PET-OMAD-S (machine-learned potential) gives MgCdGe2P3As [P1] (+1.5% uniaxial strain along [010]) an atomic volume of 22.7 Å³ per atom.
PET-OMat-S (machine-learned potential) gives LaPdCuZn [R3m] (-2.4% biaxial strain in the (11-20) plane) an atomic volume of 19.8 Å³ per atom.
r2SCAN gives In2Al2P3As [P-4m2] (+1.5% uniaxial strain along [110]) an atomic volume of 23.7 Å³ per atom.
r2SCAN gives MnGa [P213] an atomic volume of 14.5 Å³ per atom.
PBEsol predicts that Zr4MoPd [P4/mmm] has an atomic volume of 19.2 Å³ per atom.
r2SCAN predicts that Zr2CoNi [P21/m] (-0.5% biaxial strain in the (001) plane) has an atomic volume of 16.2 Å³ per atom.
HSEsol+SOC predicts that Ti3W [Immm] has an atomic volume of 16.3 Å³ per atom.
LDA predicts that SrGe2Te3 [P-3m1] has an atomic volume of 28.6 Å³ per atom.
r2SCAN predicts that Ag2TiCrS4 [P2/m] (remark: doubtful) has an atomic volume of 19.6 Å³ per atom.
PBEsol+D3(BJ) gives Li2HgSiSe4 [I-42m] an atomic volume of 22.7 Å³ per atom.
PET-OMat-S (machine-learned potential) predicts that Ti4SiCN2 [Pmm2] has an atomic volume of 13.2 Å³ per atom.
vdW-DF-cx predicts that K2PdCl3Br [Amm2] has an atomic volume of 29.3 Å³ per atom.
PBEsol predicts that Ta2NbV3Mn6 [Cmmm] (+1% biaxial strain in the (010) plane) has an atomic volume of 12.8 Å³ per atom.
rev-vdW-DF2 gives tetragonal caesium superoxide an atomic volume of 22.8 Å³ per atom. Experiment gives it a volume of 24.55 Å³/atom (diffraction).
PET-OMAD-S+D3(BJ) (machine-learned potential) gives RbLiZnS2 [I-4m2] an atomic volume of 19.6 Å³ per atom.
PBEsol gives SrMg4S3O2 [Cm] an atomic volume of 16.1 Å³ per atom.
r²SCAN-L gives Sr2Pt2GaGe [P4mm] an atomic volume of 24.2 Å³ per atom.
r2SCAN predicts that Ca4S3Se [P4/mmm] (at 1 GPa) has an atomic volume of 23.5 Å³ per atom.
r2SCAN gives LaIrGe3 [I4mm] an atomic volume of 20.0 Å³ per atom.
PET-MAD-S 1.6 (machine-learned potential) gives Fr2CsScF6 [I4/m] an atomic volume of 23.2 Å³ per atom.
rev-vdW-DF2 gives rocksalt barium monotelluride (-1.5% biaxial strain in the (110) plane) an atomic volume of 42.7 Å³ per atom. As measured, unstrained BaTe (Fm-3m) has a volume of 42.62 Å³/atom (diffraction).
r2SCAN predicts that ZrOsGe [P-62m] has an atomic volume of 16.6 Å³ per atom.
SevenNet-0 (machine-learned potential) predicts that NdInO [P4/nmm] (remark: doubtful: it relaxed to a cell whose proportions differ from the given one's by over 8%) has an atomic volume of 22.4 Å³ per atom.
r²SCAN+D4+SOC predicts that KLiF2 [R-3m] has an atomic volume of 20.0 Å³ per atom.
PET-OMAD-S (machine-learned potential) gives AuAg2Zn [I4/mmm] an atomic volume of 16.0 Å³ per atom.
PBEsol predicts that Zr3Te [Pm-3n] has an atomic volume of 21.2 Å³ per atom.
PET-OMat-S (machine-learned potential) predicts that CaPd2AsP3 [Imm2] (+2.4% biaxial strain in the (001) plane) has an atomic volume of 20.8 Å³ per atom.
LDA gives YAgO2 [P63/mmc] an atomic volume of 15.5 Å³ per atom.
PBEsol gives NiAs-type IrSn an atomic volume of 19.2 Å³ per atom. In experiments on it, the volume is 19.05 Å³/atom (diffraction).
HSE06 gives Hg3CdSeTe3 [Pmm2] an atomic volume of 33.8 Å³ per atom.
LDA predicts that TaGe2 [P6222] (at 5 GPa) has an atomic volume of 15.1 Å³ per atom. Measurements on TaGe2 (P6222) at ambient pressure find a volume of 15.79 Å³/atom (diffraction).
r²SCAN+rVV10 predicts that PtAl3 [P63/mmc] has an atomic volume of 15.7 Å³ per atom.